Calculated properties

* NaCl-type LuS: PBEsol (remark: without LO-TO splitting) highest phonon wavenumber at q = 0 (without LO–TO splitting) 293 cm-1
* Cs2GeBrI5 (I4mm): PET-OMAD-S (machine-learned potential) (remark: without LO-TO splitting) highest phonon wavenumber at q = 0 (without LO–TO splitting) 180 cm-1
* β-MoSi2, +1% (0001) biaxial strain: r2SCAN (remark: without LO-TO splitting) highest phonon wavenumber at q = 0 (without LO–TO splitting) 418 cm-1 [measured: unstrained MoSi2 (I4/mmm): highest zone-centre phonon 440 cm⁻¹ (Raman scattering)]
* 2H-SnS2 (P-3m1), -3.6% equibiaxial strain in (0001), other strain components zero: PBE+D3(BJ) (remark: without LO-TO splitting) highest phonon wavenumber at q = 0 (without LO–TO splitting) 361 cm-1 [measured: unstrained SnS2 (P-3m1): highest zone-centre phonon 339 cm⁻¹ (single crystal, room-temperature far-infrared reflectivity)]
* GaAl5N3P3 (P3m1): PBEsol (remark: without LO-TO splitting) highest phonon wavenumber at q = 0 (without LO–TO splitting) 716 cm-1
* antiperovskite Fe3GaC: PBEsol (remark: without LO-TO splitting) highest phonon wavenumber at q = 0 (without LO–TO splitting) 697 cm-1
* Ba2GaSbO6 (P4/mmm), fixed Ba2InSbO6 cell: PBEsol (remark: without LO-TO splitting) highest phonon wavenumber at q = 0 (without LO–TO splitting) 557 cm-1
* Mg2HgSeTe2 (I-4m2), +1.2% (001) biaxial strain: PET-MAD-S 1.6 (machine-learned potential) (remark: without LO-TO splitting) highest phonon wavenumber at q = 0 (without LO–TO splitting) 281 cm-1
* anatase TiO2 (I4_1/amd), -3% (110) biaxial strain: LDA (remark: without LO-TO splitting) highest phonon wavenumber at q = 0 (without LO–TO splitting) 658 cm-1 [measured: unstrained TiO2 (anatase, I41/amd): highest zone-centre phonon 639 cm⁻¹ (powder, Raman)]
* CaF2-type CoSi2, +4.5% shear, axes [001] and [110]: LDA (remark: without LO-TO splitting) highest phonon wavenumber at q = 0 (without LO–TO splitting) 360 cm-1
* ScIn2GaO6 (R3): MACE-MPA-0 (machine-learned potential) (remark: without LO-TO splitting) highest phonon wavenumber at q = 0 (without LO–TO splitting) 598 cm-1
* PbCaRu2O6 (I-42m): MACE-MPA-0 (machine-learned potential) (remark: without LO-TO splitting) highest phonon wavenumber at q = 0 (without LO–TO splitting) 582 cm-1
* Ga2B3N3As2 (Cm): PET-MAD-S 1.6 (machine-learned potential) (remark: without LO-TO splitting) highest phonon wavenumber at q = 0 (without LO–TO splitting) 1005 cm-1
* GeTi2O6 (C2): SevenNet-l3i5 (machine-learned potential) (remark: without LO-TO splitting) highest phonon wavenumber at q = 0 (without LO–TO splitting) 959 cm-1
* rhombohedral ScF3 (R-3c): PBE (remark: without LO-TO splitting) highest phonon wavenumber at q = 0 (without LO–TO splitting) 618 cm-1 [measured: ScF3 (Pm-3m): highest zone-centre phonon 520 cm⁻¹ (powder, infrared absorption band)]
* TaNbC2 (R-3m): MACE-MPA-0 (machine-learned potential) (remark: without LO-TO splitting) highest phonon wavenumber at q = 0 (without LO–TO splitting) 675 cm-1